Within DFT (r2SCAN), the Y-Pt-In compound Y$_{5}$Pt$_{2}$In$_{4}$ [Pbam, no. 55] is found to have a calculated band gap E$_{g}$ of 0.00 eV.
Within r2SCAN+rVV10, Li2Mg12ScAlO16 [P4/mmm] is found to have a calculated band gap E$_{g}$ of 5.87 eV.
PdPt$_{2}$Se$_{3}$ (palladium platinum selenide) [Pccm, no. 49] was studied in hybrid DFT (HSE06), where its calculated band gap E$_{g}$ equals 0.48 eV.
Within DFT (r2SCAN), Zr$_{2}$WN$_{2}$ (zirconium tungsten nitride) [I4/mmm, no. 139] is found to have a calculated band gap E$_{g}$ of 0.00 eV.
When BaCd2As2 (P-3m1) is measured, the band gap is 0.73 eV (powder, photoluminescence). BaCd2As2 [I4/mmm] was studied in HSE06+D3, where its calculated band gap E$_{g}$ equals 0.21 eV.
Within DFT (r2SCAN), KMgPO$_{4}$ [P2$_{1}$, no. 4] is found to have a calculated band gap E$_{g}$ of 5.43 eV.
La2TiO5 [Pnma] was studied in HSE06+D3, where its calculated band gap E$_{g}$ equals 5.23 eV.
Within r2SCANh, SrWON2 [Pc] is found to have a calculated band gap E$_{g}$ of 1.98 eV.
YSnGeSi6O [R-3m] was studied in DFT (r2SCAN), where its calculated band gap E$_{g}$ equals 0.00 eV.
Within DFT (r2SCAN), the Ta-Co compound Ta$_{4}$Co$_{25}$ [I-43m, no. 217] is found to have a calculated band gap E$_{g}$ of 0.00 eV.
Ca2Zr3O8 [C2/m] was studied in hybrid DFT (HSE06), where its calculated band gap E$_{g}$ equals 5.40 eV.
Ag$_{6}$PbSnGe$_{6}$Si$_{2}$P$_{12}$ [Cm, no. 8] was studied in DFT (r2SCAN), where its calculated band gap E$_{g}$ equals 0.48 eV.